First-principles data

Calculations on CoNi2Cu in P4mm with EAM (force field) yield a volume of 11.2 Å³/atom.
With rev-vdW-DF2, we obtain for BN in #187 (+3% (0001) biaxial strain, out-of-plane dimension fixed) an energy relative to the unstrained cell of 49.62 meV/atom and a mean in-plane stress, positive in tension of 28.29 GPa.
Calculations on ordered MoS0.5Se1.5 in #164 with r²SCAN+rVV10 yield a mean electron mass of 0.64 m_e.
Calculations on ordered PdGe0.5Si0.5 in #4 with PBE+rVV10L yield a density of states within about 0.2 eV of the Fermi level of 0.295 states/eV per atom.
With GGA-PBE, we obtain for NaLaHfTiO6 in #216 a calculated band gap of 2.39 eV.
With GGA-PBE, we obtain for CdHgSSe in #160 (P = 4 GPa) (remark: without LO-TO splitting) a top optical phonon of 260 cm-1.
With DFT-LDA, we obtain for Cu2CdZn2O5 in R3m a density of states within about 0.2 eV of the Fermi level of 0.577 states/eV per atom.
Calculations on rocksalt LiBr with WC yield a calculated smallest direct gap of 4.949 eV. Experimentally, it has a band gap of 7.9 eV.
Calculations on HfNbGe2Si2 in #5 (+1% uniaxial deformation along [010]) with GGA-PBE yield a density of states within about 0.2 eV of the Fermi level of 0.293 states/eV per atom, an energy relative to the unstrained cell of 1.185 meV/atom and a uniaxial stress, positive in tension of 2.357 GPa.
With PET-MAD-S 1.6 (machine-learned potential), we obtain for RbGaCuP2 in #115 an elastic constant C11 of 66.64 GPa, an elastic constant C12 of 14.77 GPa, an elastic constant C13 of 26.70 GPa, an elastic constant C33 of 82.16 GPa and an elastic constant C44 of -31.32 GPa.
With rev-vdW-DF2, we obtain for PbMn2GeO6 in #99 a volume of 11.8 Å³/atom.
Calculations on Ba2FeNbO6 in #123 (67% unlike-species pairs, P4/mmm ordering) with LDA+U yield a largest spin moment on one atom of 4.172 μB.
With HSE06@PBE, we obtain for Pb2MoO5 in #12 (+2% uniaxial deformation along [010]) a calculated band gap of 4.05 eV. Measurements on unstrained Pb2MoO5 (C2/m) find a band gap of 4.25 eV (single crystal, optical absorption edge).
Calculations on GaBNAs in #156 with GGA-PBEsol yield a lowest optical phonon at the zone centre (negative if imaginary) of 109.9 cm⁻¹.
Calculations on PbGeO2 in #129 with LAK yield a calculated band gap of 1.45 eV.
With GFN1-xTB (tight binding), we obtain for ordered Ge0.8Sn0.2 in #119 a volume of 25.8 Å³/atom.
Calculations on a 2D form of GaTe (cell parameters taken from GaSe) with GGA-PBE (remark: doubtful) yield a hole mass (harmonic mean over directions) of 0.175 m_e.
With GGA-PBEsol, we obtain for ordered Ta0.5Nb0.5C in #187 ((10-10) biaxial strain, ε = +0.75%) a volume of 11.4 Å³/atom.
Calculations on L12 Cu3Ag ((001) biaxial strain, ε = +1%) with TPSS yield a density of states within about 0.2 eV of the Fermi level of 0.277 states/eV per atom, an energy relative to the unstrained cell of 0.401 meV/atom and a mean in-plane stress, positive in tension of 1.116 GPa.
With SevenNet-l3i5 (machine-learned potential), we obtain for Mg3SSe2 in Imm2 (remark: without LO-TO splitting) a top optical phonon of 319 cm-1.
With HSE06@PBE, we obtain for CsPbI2Br perovskite in P4/mmm a calculated smallest direct gap of 1.940 eV.
Calculations on Ti5Nb in #47 ((010) biaxial strain, ε = +1.2%) with GGA-PBE yield a volume of 17.5 Å³/atom.
Calculations on 3C-SiC in F-43m (+2.25% biaxial strain in the (110) plane) with GFN1-xTB (tight binding) yield an energy relative to the unstrained cell of 15.96 meV/atom and a mean in-plane stress, positive in tension of 9.774 GPa.
Calculations on Al2O3 in #148 with GW (G0W0 from PBE) yield a calculated smallest direct gap of 8.611 eV. In the lab, Al2O3 (α, R-3c) shows a band gap of 8.8 eV (300 K).